Simulation summary

MgIn (space group C2/m)
functional: r²SCAN
volume: 23 Å³ per atom
measured: MgIn (P4/mmm): volume 23.03 Å³/atom (diffraction)

Zn2GdLaSb2O2 (space group P4mm)
functional: r²SCAN
electron mass (in the ab plane): 0.14 m_e
electron mass (along c): 2.1 m_e

Ba2PaScAs4 (space group P2/m)
functional: r2SCAN+rVV10
mean Bader basin volume (Ba): 27.7 Å³
mean Bader basin volume (Pa): 21.7 Å³
mean Bader basin volume (Sc): 12.2 Å³
mean Bader basin volume (As): 34.8 Å³

Ni4As (space group I4/m)
functional: r²SCAN
volume: 11 Å³ per atom

Cr2Ba3H12 (space group P-3m1)
functional: r²SCAN
distance to the next valence band of its spin: 0.00 eV

Nb4TaSe2S2 (space group C2/m)
functional: r²SCAN
mean Bader charge (Ta): 0.50 e
mean Bader charge (Nb): 1.01 e
mean Bader charge (Se): -1.02 e
mean Bader charge (S): -1.25 e

Ni5RhZn6 (space group Cmmm)
functional: r²SCAN
elastic constant (C11): 291 GPa
elastic constant (C12): 64.9 GPa
elastic constant (C13): 172 GPa
elastic constant (C22): 292 GPa
elastic constant (C23): 170 GPa
elastic constant (C33): 174 GPa

IrS2Br (space group R-3m)
functional: r²SCAN
energy of formation: -0.3 eV per atom